DFT results

RbBSe3(010) in P21/c (6.1 Å film) was studied in MS2, where its computed minimum direct band gap equals 2.478 eV.
The (11-20) surface plane of ZnSiN2 (zinc silicon nitride) in P3m1 (4.6 Å film) was studied in optB88-vdW, where its computed minimum direct band gap equals 1.063 eV.
A two-dimensional crystal of ZrSnS4 in P2/m (2 layers) was studied in revPBE, where its computed minimum direct band gap equals 0.858 eV.
A thin film exposing the (110) face of GaBi (gallium bismuthide) (about 9 Å thick, with Sb for the outermost Bi) was studied in LDA, where its computed minimum direct band gap equals 0.288 eV.
Within HSE06@PBE, a thin film exposing the (100) face of Al2O3 (aluminum oxide) (about 12 Å thick, with Ga for the outermost Al) is found to have a computed minimum direct band gap of 5.583 eV.
Within HSE06@PBE, MgBeO2 in P3m1 is found to have a computed minimum direct band gap of 6.291 eV.
Within HSE06@PBE, a two-dimensional crystal of ordered InSe0.5S0.5 in P21/m (2 layers) is found to have a computed minimum direct band gap of 2.387 eV.
ordered In0.6Ga0.4As(11-20) in Cm (6.3 Å film) was studied in r2SCAN, where its computed minimum direct band gap equals 0.971 eV.
A sheet of WSeTe in P63mc (1 layer) was studied in HSE06@PBE, where its computed minimum direct band gap equals 2.015 eV.
Experiment gives bulk TlInSe2 (TlSe type, I4/mcm) a smallest direct gap of 1.36 eV (single crystal, forbidden direct transition fit, optical absorption). TlSe-type thallium indium diselenide(101) (10.4 Å film) was studied in PBE, where its computed minimum direct band gap equals 1.323 eV.
Within PBE0@PBE, HfPtS2Se2 in Pm is found to have a computed minimum direct band gap of 2.198 eV.
Within vdW-DF-C09, ordered Sn0.5Ge0.5Se0.5Te0.5 in R3m is found to have a computed minimum direct band gap of 0.496 eV.
Experimentally, bulk Y2O3 (Ia-3) has a band gap of 5.6 eV (approximate). The (0001) surface plane of Y2O3 (yttria) in R-3c (12.5 Å film) was studied in HSE06@PBE, where its computed minimum direct band gap equals 3.794 eV.
Experimentally, AlN (F-43m) has a smallest direct gap of 5.93 eV (film, spectroscopic ellipsometry). The (0001) surface of layered hexagonal AlN in P63/mmc (14.6 Å film) was studied in PBE, where its computed minimum direct band gap equals 3.245 eV.
Experimentally, GaP (zincblende, F-43m) has a smallest direct gap of 2.78 eV (300 K, at zone centre). Within PBE0@PBE, GaP (gallium(III) phosphide) in R-3m is found to have a computed minimum direct band gap of 2.528 eV.
Measurements on Ga2Te5 (I4/m) find a smallest direct gap of 1.36 eV (film, optical absorption corrected for scattering). The (100) surface plane of Ga2Te5 (digallium pentatelluride) in I4/m (11.8 Å film) was studied in PBE, where its computed minimum direct band gap equals 0.993 eV.